| Compound | Symmetry | System | Theory | Remark | Result | measured |
|---|---|---|---|---|---|---|
| RuNi3Ge3Si | #6 | (001)-plane biaxial strain: -1.2% | PBEsol | - | d_max from Ni to its first coordination shell 2.836 Å; lattice strain Δd/d0 of the (001) planes 1.195 % | - |
| Ge5Si9 | #5 | - | PBE | - | minimum first-shell coordination distance d_min of Si 2.374 Å; d_max from Si to its first coordination shell 2.434 Å | - |
| MgCdZnO3 | #44 | +1.5% [100] uniaxial strain | PBE | - | calculated minimum direct band gap 0.792 eV | - |
| 2H-WSe2 | P63/mmc | at 1 GPa | PBE+D3(BJ) | without LO-TO splitting | highest optical phonon frequency at Γ 308 cm-1 | WSe2 (P63/mmc) at ambient pressure: highest zone-centre phonon = 310 cm⁻¹ (resonant Raman scattering) |
| Na2Zn3Te4 | #215 | - | PBE | - | calculated bandgap energy 1.15 eV | - |
| AgCu2Sn | #216 | - | PET-OMat-S (machine-learned potential) | - | mean atomic volume 16.4 A^3/atom | - |
| LaNdBi2 | #166 | - | PBE | - | ΔHf -0.99 eV atom⁻¹ | - |
| CoAgAl | #107 | +0.8% [001] uniaxial strain | PBE | - | calculated bandgap energy 0.00 eV | - |
| ordered In0.5Ga0.5Se | - | 2D sheet, uniaxially strained by +1% along a shortest lattice vector | PBEsol | - | energy difference ΔE with respect to the unstrained lattice 0.480 meV/atom; 2D uniaxial stress σ (positive in tension) 0.549 N/m | - |
| H2InFeSe4 | #6 | - | PBEsol | - | mean atomic volume 19.3 A^3/atom | - |
| ordered Si0.5Ge0.5 | #44 | - | GFN1-xTB (tight binding) | - | mean atomic volume 24.3 A^3/atom | - |
| ordered Ta0.375Nb0.625N | #156 | (0001)-plane biaxial strain: +1.5% | r²SCAN | - | lattice strain Δd/d0 of the (0001) planes -0.490 % | - |
| CuSiSb2 | #123 | - | PBE | - | density of electronic states g(E) within roughly 0.2 eV on either side of the Fermi level 0.489 states/eV per atom | - |
| TlAlSe2 | #140 | (100)-plane biaxial strain: +0.75% | PET-MAD-S 1.6 (machine-learned potential) | - | mean atomic volume 26.8 A^3/atom | - |
| SrTiO3 (STO) | #194 | (0001)-plane biaxial strain: +2.4% | PBE | - | lattice strain Δd/d0 of the (0001) planes -1.321 % | - |
| Mg2SnGeO6 | #146 | uniaxial [11-20] strain of +2%, laterally clamped | revPBE+D3 | - | electron effective mass m* 0.29 mₑ | - |